DFT results

We ran DFT (PBEsol) on the (010) surface of BeGeN2 in Pna21 (8.9 Å film) and found that its surface formation energy is 2.1 J/m².

In experiments on undoped Bi2Te2S (R-3m), the band gap is 0.22 eV (polycrystal, from the Seebeck coefficient against temperature). When Si substituting for Bi in tetradymite (Bi2Te2S) in R-3m (1 in 14) is calculated with DD-r2SCANH, the calculated largest gap near E$_{F}$ is 0.418 eV, the calculated electronic gap between occupied and empty levels is 0.418 eV, the total spin magnetic moment of the cell is 1 μ_B and the largest atomic spin magnetic moment is 0.280 μ_B.

When Se substituting for Hg in cinnabar (HgS) in P3221 (1 in 12) is calculated with r2SCAN meta-GGA (remark: doubtful: it includes the strain energy of another functional's geometry), the substitution energy E$_{sub}$ is 1.6 eV.

We ran r2SCAN meta-GGA on ScGa11Ge6O30 in P1 and found that its average distance from Ga to its 6 nearest neighbors is 1.997 Å.

When a neutral As-site vacancy (site 5 of 7) in trigonal As7 Ga8 Sb1 in P3m1, trigonal (48-atom supercell, referenced to the pure elements) is calculated with PET-OMat-S (machine-learned potential), the E$_{f}$ is 2.9 eV.

We ran DFT (PBEsol) on a neutral Fe-site vacancy in orthorhombic Fe1 Ni5 Pd2 in Pbam, orthorhombic (cell size N$_{atoms}$ = 32) and found that its DOS within ~0.4 eV of E$_{F}$ is 1.268 states/eV per atom, its electron spin polarization in an energy window around E$_{F}$ is -55.21 % and its largest atomic spin magnetic moment is 2.983 μ_B.

When a (10$\bar{1}$0)-oriented trigonal Fe5 Sn1 surface in P$\bar{3}$m1, trigonal (t$_{film}$ = 7.1 Å) is calculated with r2SCAN meta-GGA, the DOS within ~0.2 eV of E$_{F}$ is 0.672 states/eV per atom, the electron spin polarization in an energy window around E$_{F}$ is -40.25 % and the largest atomic spin magnetic moment is 2.950 μ_B.

We ran PET-OMat-S (machine-learned potential) on orthorhombic Ba1 Bi1 Cd1 P1 Sr1 in Cmc2$_{1}$, orthorhombic and found that its Voigt–Reuss–Hill shear modulus is 19.65 GPa, its Young's modulus E in the Hill approximation is 49.34 GPa, its ν$_{VRH}$ is 0.256, its speed of sound (longitudinal, polycrystalline) is 3.231 km/s, its transverse acoustic velocity v$_{T}$ in polycrystalline form is 1.851 km/s and its Debye temperature Θ$_{D}$ from the average sound velocity is 190.0 K.

When a 2D sheet of monoclinic Ag1 Br1 Cl1 in P2$_{1}$/m, monoclinic (2L) is calculated with HSE06+D3(BJ), the workfunction is 6.9 eV.

We ran MACE-MPA-0+D3(BJ) (machine-learned potential) on a (11$\bar{2}$0)-oriented rhombohedral As1 In4 P3 surface in R3m, rhombohedral (t$_{film}$ = 8.4 Å) and found that its surface formation energy is 0.7 J/m².

When a (010)-oriented monoclinic Fe1 S1 Se1 surface in P2$_{1}$/c, monoclinic (t$_{film}$ = 8.3 Å) is calculated with r2SCAN+rVV10, the electron affinity χ is 4.9 eV.

When a neutral Ge-site vacancy (site 8 of 11) in orthorhombic Ge15 Sn1 in Amm2, orthorhombic (cell size N$_{atoms}$ = 32) is calculated with DFT (PBEsol), the calculated electronic gap between occupied and empty levels is 0.000 eV.